## ZrTi3N4 in C2/m, (010) surface, 7.6 Å film
DFT-PBEsol results
surface energy: 2.9 J/m²

## InGa2N3 in Cm, No. 8, aluminum incorporated on the indium sublattice (Al_In) (site 1 of 2), sublattice concentration 1/4
PW91 results
remark: doubtful: it includes the strain energy of another functional's geometry
substitution energy: -3.1 eV

## wurtzite CdTe in P63mc, (11-20) surface, 9.2 Å film
hybrid DFT (HSE06) results
ionization energy: 5.9 eV
measured: CdTe (F-43m): ionisation energy 5.8 eV

## ZrTiN2 in R-3m, No. 166, (10-10) face, 4.5 Å thick
DFT-PBE results
mean distance to the nearest neighbour: 2.003 Å
distance between the film's outermost nuclei: 3.420 Å
shortest distance between two atoms: 1.900 Å

## ScInN2 in C2, Zr substituting for Sc (site 1 of 3), 1 in 9
DFT (LDA) results
calculated widest gap near the Fermi level: 1.587 eV
calculated gap between filled and empty levels: 0.000 eV

## Ga2Ge2O7 in C2/c, No. 15
SevenNet-l3i5 (machine-learned potential) results
lowest optical phonon at the zone centre (negative if imaginary): 83.07 cm⁻¹

## diamond (C), (110) face, 6.3 Å slab, dangling bonds saturated with H
HSE06@PBE results
calculated band gap: 3.0 eV
measured: bulk C (diamond, Fd-3m): band gap 5.5 eV

## WGe2 in I4/mmm, No. 139, (100) face, 8.4 Å thick
r2SCAN+rVV10 results
density of states within about 0.2 eV of the Fermi level: 0.498 states/eV per atom